At the HSE06+D3(BJ) level, C<sub>6</sub>H<sub>16</sub>Al<sub>2</sub>Cl<sub>4</sub>N<sub>2</sub> (space group P-1) (pressurized to 1 GPa) shows a calculated smallest valence-to-conduction band gap at the same k-point of 7.290 eV and a hole effective mass (harmonic mean over directions) of 2.489 m_0.
According to WC, the indium yttrium aluminum nitride InYAl<sub>2</sub>N<sub>4</sub> (space group P3m1) (-1.5% equibiaxial strain in (0001)) has a calculated smallest valence-to-conduction band gap at the same k-point of 1.290 eV.
At the r2SCANh level, PbCd<sub>3</sub>Se<sub>3</sub>Te (space group Pmm2) shows a calculated smallest valence-to-conduction band gap at the same k-point of 2.460 eV.
According to HSE06+D3, LaFBr<sub>2</sub> (space group R3m) has a calculated smallest valence-to-conduction band gap at the same k-point of 5.218 eV and a hole effective mass (harmonic mean over directions) of 1.019 m_0.
According to HSE06+D3(BJ), C<sub>8</sub>H<sub>6</sub>N<sub>2</sub>O<sub>2</sub>S<sub>4</sub> (space group P-1) has a calculated smallest valence-to-conduction band gap at the same k-point of 1.904 eV and a hole effective mass (harmonic mean over directions) of 0.766 m_0.
At the DD-PBE0 level, Lu3O4At (space group P4/mmm) shows a calculated smallest valence-to-conduction band gap at the same k-point of 2.761 eV.
According to HSE06 hybrid DFT, the cesium potassium palladium selenide CsKPdSe<sub>2</sub> (space group Imm2) has a calculated smallest valence-to-conduction band gap at the same k-point of 2.466 eV and a hole effective mass (harmonic mean over directions) of 0.779 m_0.
At the DSH level, C<sub>6</sub>H<sub>11</sub>F<sub>6</sub>N<sub>2</sub>P (space group P2<sub>1</sub>/c) (pressurized to 2 GPa) shows a calculated smallest valence-to-conduction band gap at the same k-point of 8.282 eV.
According to GGA-PBEsol, ordered BeGeP<sub>1.5</sub>Sb<sub>0.5</sub> (space group C2) has a calculated smallest valence-to-conduction band gap at the same k-point of 0.678 eV.
According to OFR2, bismuth niobate (space group Cmc2<sub>1</sub>) (-1% [100] uniaxial strain) has a calculated smallest valence-to-conduction band gap at the same k-point of 2.905 eV. When BiNbO4 (P-1) is measured, the optical gap is 3.36 eV (at an unstated temperature, by diffuse reflectance, on a polycrystal).
According to RS-DDH, RbBaTeF (space group P4/nmm) has a calculated smallest valence-to-conduction band gap at the same k-point of 3.131 eV.
According to TASK, Rb3AlF6 (space group I4/mmm) (on the lattice of Cs3AlF6) has a calculated smallest valence-to-conduction band gap at the same k-point of 8.825 eV.
According to HISS, monoclinic barium bismuthate (space group C2/m) (pressurized to 12 GPa) has a calculated smallest valence-to-conduction band gap at the same k-point of 2.780 eV.
According to HSE06+D3, C6H6Cl2N2O (space group P-1) has a calculated smallest valence-to-conduction band gap at the same k-point of 4.380 eV.
According to TASK, the calcium tin telluride Ca<sub>4</sub>SnTe<sub>5</sub> (space group I4/mmm) (pressurized to 6 GPa) has a calculated smallest valence-to-conduction band gap at the same k-point of 0.908 eV.
According to HLE16, the cesium gold arsenide CsAu<sub>2</sub>As (space group Cmcm) has a calculated smallest valence-to-conduction band gap at the same k-point of 1.207 eV.
At the GGA-PBEsol level, the rubidium potassium silver arsenide RbKAgAs (space group P2<sub>1</sub>/m) shows a calculated smallest valence-to-conduction band gap at the same k-point of 1.193 eV.
According to LAK, the beryllium mercury zinc selenide Be<sub>2</sub>HgZn<sub>2</sub>Se<sub>5</sub> (space group R3m) has a calculated smallest valence-to-conduction band gap at the same k-point of 1.326 eV.
At the DFT-LDA level, the lead bismuth niobium oxide Pb<sub>2</sub>BiNbO<sub>6</sub> (space group C2/m) shows a calculated smallest valence-to-conduction band gap at the same k-point of 1.730 eV.
According to HSE06 hybrid DFT, the sodium lanthanum hafnium oxide NaLaHf<sub>2</sub>O<sub>6</sub> (space group R3) has a calculated smallest valence-to-conduction band gap at the same k-point of 5.864 eV.
According to HSE06+D3(BJ), Ag<sub>2</sub>TeCl<sub>6</sub> (space group R-3) (-0.5% equibiaxial strain in (11-20)) has a calculated smallest valence-to-conduction band gap at the same k-point of 3.581 eV.
According to evGW@r2SCAN, the potassium thallium chloride KTlCl<sub>4</sub> (space group I4<sub>1</sub>/a) (+3% equibiaxial strain in (100)) has a calculated smallest valence-to-conduction band gap at the same k-point of 6.071 eV.
According to r2SCAN meta-GGA, Cd<sub>6</sub>S<sub>5</sub>Se (space group R3m) has a calculated smallest valence-to-conduction band gap at the same k-point of 1.204 eV.
At the HSE06 hybrid DFT level, ordered Mg<sub>0.2</sub>Zn<sub>0.8</sub>Se<sub>0.2</sub>Te<sub>0.8</sub> (space group R3m) shows a calculated smallest valence-to-conduction band gap at the same k-point of 1.648 eV.
According to GGA-PBEsol, RbLiSe (space group P4/nmm) (+2.4% uniaxial strain along [100]) has a calculated smallest valence-to-conduction band gap at the same k-point of 2.399 eV.
According to DD-r2SCANH, cubic perovskite lanthanum gallate has a calculated smallest valence-to-conduction band gap at the same k-point of 5.619 eV. Experiment gives LaGaO3 (orthorhombic perovskite, Pnma) a band gap of 4.4 eV.
According to HSE06 hybrid DFT, Mg5ZnSe3Te3 (space group P3m1) has a calculated smallest valence-to-conduction band gap at the same k-point of 2.526 eV and a hole effective mass (harmonic mean over directions) of 0.385 m_0.
According to HSE06 hybrid DFT, a freestanding sheet of As<sub>5</sub>P (+3% equibiaxial in-plane strain) has a calculated smallest valence-to-conduction band gap at the same k-point of 0.937 eV.
At the GGA-PBEsol level, the barium aluminum zirconium oxide BaAl<sub>2</sub>ZrO<sub>6</sub> (space group P4/mmm) (pressurized to 20 GPa) shows a calculated smallest valence-to-conduction band gap at the same k-point of 2.188 eV.
At the HSE06 hybrid DFT level, the scandium bismuth oxide ScBiO<sub>3</sub> (space group Cc) (pressurized to 2.5 GPa) shows a calculated smallest valence-to-conduction band gap at the same k-point of 3.894 eV.
At the r2SCAN meta-GGA level, ordered Ba<sub>0.5</sub>Sr<sub>0.5</sub>LiSb (space group P-3m1) shows a calculated smallest valence-to-conduction band gap at the same k-point of 1.349 eV.
At the SCAN+rVV10 level, the barium lanthanum aluminum oxide BaLaAlO<sub>4</sub> (space group I4mm) shows a calculated smallest valence-to-conduction band gap at the same k-point of 3.227 eV.